r2SCAN meta-GGA run on cubic perovskite cesium manganese trichloride, +3% biaxial strain in the (001) plane finished: net spin moment = 0.0 Bohr magnetons per atom
DFT-LDA run on WMn2AlB4 (tungsten manganese aluminum boride) (space group Pmmm, orthorhombic) finished: net spin moment = 0.2 Bohr magnetons per atom
DFT (PBEsol) run on Mn-Pd-Al compound MnPd2Al4 (space group R-3m, rhombohedral), spins ferromagnetic finished: net spin moment = 0.3 Bohr magnetons per atom
AM05 run on L12 MnPt3 (space group Pm-3m), spins parallel finished: net spin moment = 1.1 Bohr magnetons per atom; vs experimental value: MnPt3 (Pm-3m): net moment = 1.01 μB/atom (give or take 0.08, on a bulk sample)
DFT (PBEsol) run on Ru-Co-Ni-Al compound Ru2CoNi2Al3 (space group R3m, rhombohedral), +1% uniaxial strain along [1-100] finished: net spin moment = 0.3 Bohr magnetons per atom
BLYP+U run on MnAl2TiO6 (space group R3), +1% biaxial strain in the (0001) plane (remark: not the ground state) finished: net spin moment = 0.5 Bohr magnetons per atom
DFT (PBEsol) run on Pd-Pt-Ni compound Pd2Pt2Ni7 (space group C2/m, monoclinic), on the lattice of Co2Pt2Ni7 finished: net spin moment = 0.5 Bohr magnetons per atom
r2SCAN meta-GGA run on Ba3Mn2S6 (barium manganese sulfide) (space group I4/mmm, tetragonal), spins ferromagnetic finished: net spin moment = 0.7 Bohr magnetons per atom